Calculated properties

Formula, Space group, Case, Method, Computed E_gap [eV], measured
boron subphosphide, R-3m, -, r2SCAN0, 4.04, "band gap 3.4 eV (rhombohedral, 298 K, indirect)"
Ba3ZnSb2O9, P63/mmc, -, r2SCAN+D4, 3.15, -
Tl2SnS3, C2/m, -, RPBE, 1.38, band gap 1.44 eV (monoclinic)
Mn2SiO4, Pnma, -, r²SCAN, 2.26, -
orthorhombic LuFeO3, Pnma, -, HSE, 3.70, "optical gap 2.06 eV (taking the gap as direct, at an unstated temperature, from a Tauc plot of absorbance, on a powder)"
BeAl2O4, Pnma, -, vdW-DF2, 6.03, "band gap 9.0 eV (single crystal, 300 K, estimate from VUV reflection and luminescence excitation spectra)"
KAg2PS4, I-42m, single point on the r2SCAN geometry, G0W0@PBE, 2.23, "band gap 2.92 eV (powder, optical absorption edge)"
B1 lithium chloride, -, single point on the r2SCAN geometry, DD-r2SCANH, 9.78, "band gap 9.5 eV (approximate, exciton absorption not clearly separated, optical absorption)"
BaSn2S5, Pccn, -, MS2, 1.94, "BaSn2S5 (orthorhombic): band gap 2.35 eV (single crystal, approximate value)"
double perovskite Ba2CoWO6, -, -, HSE, 3.02, "band gap 2.46 eV (powder, diffuse reflectance)"
BaLa2In2S7, Pbam, single point on the r2SCAN geometry, "G0W0@r2SCAN, plus r2SCAN's shift by spin-orbit coupling", 2.59, -
lithium iron phosphate, Pnma, -, r2SCANh, 3.02, -
scheelite calcium tungstate, -, single point on the r2SCAN geometry, mBJ, 5.21, -
K4Nb2S11, Pca21, cell and ions relaxed in r2SCAN+rVV10, G0W0@r2SCAN, 2.87, -
chalcopyrite cadmium tin arsenide, -, cell and ions relaxed in r2SCAN+rVV10, HISS, 0.57, "band gap 0.27 eV (300 K, reflectance spectra)"
rhombohedral B4C, R-3m, on the r2SCAN structure, HLE17, 1.95, band gap 2.0 eV (icosahedral)